Computed values

When RbCd4P2Sb in R-3m is calculated with PET-OMat-S (machine-learned potential), the average volume per atom is 28.5 Å³/atom.
When Zr3Pt2NiGe3 in P3m1 (biaxially strained by +1% in the (11-20) plane) is calculated with HSE06, the strain perpendicular to the (11-20) plane is -0.794 %.
We ran HSE06 on Mn6ZnSnN2 in P4/mmm and found that its largest atomic spin magnetic moment is 3.433 μB.
We ran PBEsol on TiNb3CN3 in P3m1 (-3.6% [11-20] uniaxial strain, lateral dimensions fixed) and found that its theoretical E_g is 0.00 eV.
We ran r²SCAN on Y2CoPt in P4/mmm and found that its compression modulus is 96 GPa.
When B2PAs in R3m (biaxially strained by +2.4% in the (10-10) plane, cell otherwise fixed) is calculated with evGW@r2SCAN, the theoretical smallest direct gap is 3.605 eV.
We ran r2SCAN+D3(BJ) on C10H4Bi2S2 in P21/c (biaxially strained by -1% in the (001) plane) and found that its length of lattice vector a is 3.494 angstrom, its unit-cell edge length b is 8.876 angstrom, its c is 16.33 angstrom, its theoretical density is 4.003 g/cc, its mean distance to the closest neighbouring atom is 1.382 angstrom and its shortest S–neighbor distance in the first coordination shell is 1.706 angstrom.
We ran DD-RSH-CAM on Ba2BiNbO6 in C2/m and found that its theoretical smallest direct gap is 3.742 eV. Experiment gives Ba2BiNbO6 (double perovskite, R-3) a smallest direct gap of 3.24 eV (film, UV-vis transmission and reflection).
When ordered Si0.5Ge0.5 in R3m is calculated with PBEsol, the average volume per atom is 21.4 Å³/atom.
We ran r²SCAN on Pd3Au2Ga2 in C2/m (-1% uniaxial strain along [001]) and found that its c is 7.287 angstrom.
We ran HSE06 on LaPdCuGa in R3m (remark: without LO-TO splitting) and found that its highest-frequency Γ mode without LO–TO splitting is 194 cm^-1.
We ran r²SCAN on Ca2PtPdPb4 in Amm2 and found that its average volume per atom is 25.2 Å³/atom.
We ran LDA+U on PbMnZnF6 in P312 and found that its total magnetic moment per atom is 0.56 Bohr magnetons per atom.
When YGaSnSi in P4/mmm (biaxially strained by +2% in the (110) plane) is calculated with MACE-MPA-0 (machine-learned potential), the average volume per atom is 21.9 Å³/atom.
We ran GFN1-xTB (tight binding) on WSSe in P-3m1 and found that its average volume per atom is 17.9 Å³/atom.
When CuPS3 in P42/mnm (2 GPa) is calculated with PBEsol (remark: doubtful: the result may have an error that comes from the set-up or the analysis), the electron band mass is 1.66 m₀.
When ordered ZnSi0.75Ge0.25O3 in P-1 (2.5 GPa) is calculated with HSE06, the theoretical E_g is 5.42 eV.
When Ag2In2S3Te in C2 is calculated with r²SCAN, the Debye temperature derived from elastic moduli is 188.6 K.
We ran HSE06+D3(BJ) on orpiment (arsenic(III) sulfide) in P21/c and found that its theoretical smallest direct gap is 2.975 eV. Experiment gives As2S3 (phase not stated) a smallest direct gap of 2.9 eV (single crystal, 10 K, strong direct-transition edge, optical absorption).
We ran PBEsol on ZnMnAsO in P4/nmm (↑↓↑↓ spin order) and found that its total magnetic moment per atom is 0.00 Bohr magnetons per atom.
We ran HSE06 on Mg2ZnHg9S6Te6 in Cm (remark: doubtful: it includes the strain energy of another functional's geometry) and found that its formation enthalpy is -0.41 eV per atom.
We ran vdW-DF-cx on GeSbS in C2/m and found that its electronic density of states near the Fermi level (within about 0.2 eV) is 0.186 states/eV per atom.
When ordered SnHg0.5Zn0.5S2 in Cm is calculated with PBEsol, the average volume per atom is 23.7 Å³/atom.
We ran MACE-MPA-0 (machine-learned potential) on CoCuAs in P4/nmm (remark: without LO-TO splitting) and found that its highest-frequency Γ mode without LO–TO splitting is 220 cm^-1.